DFT results

| compound | symmetry | system | lab value | functional | remark | result |
|---|---|---|---|---|---|---|
| BaCu2GeS4 | No. 152 | neutral S vacancy (VS) (site 2 of 2), 24-atom simulation cell | undoped BaCu2GeS4 (P3121): band gap 2.47 eV (powder) | hybrid DFT (HSE06) | - | theoretical widest band gap in the vicinity of the Fermi level 2.418 eV; theoretical energy of the lowest unoccupied state relative to the highest occupied state 2.418 eV |
| Co2Cu5(11-20) slab | No. 166 | 5.0 Å thin film | - | DFT-PBEsol | doubtful | spin polarisation near the Fermi level -41.68 % |
| D019 WCo3 | No. 194 | Au replacing Co (AuCo), 1 in every 18 substituted | - | DFT (r2SCAN) | - | ΔE_sub 1.21 eV |
| Y3RuAu2 | P4/mmm | neutral Ru-on-Au antisite, 24-atom cell, from the pure elements | - | TM | doubtful: it includes the strain energy of another functional's geometry | E_f 1.06 eV |
| TaPd3 | Pmmn | (100) surface, 6.8 Å film | - | DFT (r2SCAN) | - | mean nearest-neighbour distance 2.680 Å; slab thickness d between the centres of the outermost atoms 4.617 Å; shortest interatomic distance 2.610 Å |
| ZrTaC2 | No. 166 | - | - | OFR2 | - | near-Fermi-level density of states (DOS, window half-width ≈ 0.4 eV) 0.266 states/eV per atom |
| Bi3GaO6(001) slab | No. 14 | 16.2 Å thin film | - | TASK | doubtful: the cells may differ in a second way, such as a distortion that only some of them made, so their differences needn't come from the stated change | ionization potential (IP) 4.90 eV |
| MgLa2Si2 | No. 127 | - | - | WC | - | near-Fermi-level density of states (DOS, window half-width ≈ 0.4 eV) 0.458 states/eV per atom |
| PtNi2 | - | (001) surface slab, approximately 11 Å thick, with Fe on the outermost Ni sites | - | DFT-PBEsol | - | mean nearest-neighbour distance 2.525 Å; geometric thickness (center to center of the outermost atoms) 9.087 Å; nearest-neighbour separation between a substitutional atom and the host film 2.497 Å |
| ordered GaSe0.75S0.25 | No. 8 | 2D form, 2 monolayers | - | r²SCAN+D3(BJ) | doubtful | CBM depth below vacuum 3.77 eV |
| Ca2RuAgO6 | No. 146 | neutral Ru vacancy (VRu), 40-site supercell, all Δμ = 0 relative to the elemental phases | - | vdW-DF-cx | doubtful: it includes the strain energy of another functional's geometry | E_f 6.60 eV |
| Au6Cu5In | - | (001) surface slab, ~13 Å thick ({110} of the parent cubic lattice), outermost Au replaced by Ni | - | N12 | - | near-Fermi-level density of states (DOS, window half-width ≈ 0.2 eV) 0.445 states/eV per atom |
| Sr2MgBi2(110) slab | No. 36 | 4.7 Å thin film | - | hybrid DFT (HSE06) | - | surface energy per unit area 0.56 J/m² |
| PbAl2TiO6 | C2/c | (001) surface, 8.3 Å film | - | HSEsol+SOC | - | theoretical band gap E_g 3.54 eV |
| Ta5Al3C | No. 162 | In replacing Al (InAl), 1 in every 18 substituted | - | DFT-PBEsol | - | near-Fermi-level density of states (DOS, window half-width ≈ 0.4 eV) 0.422 states/eV per atom |
| Ti2VC3 | No. 139 | N replacing C (N_C) (next to 5 Ti and 1 V), x_N = 16.7% | - | DFT (r2SCAN) | - | lattice parameter a 3.002 Å; length of lattice vector c 12.78 Å; mean distance between the dopant and its 6 nearest neighbours 2.136 Å; atomic volume change ΔΩ/Ω_0 -1.022 % |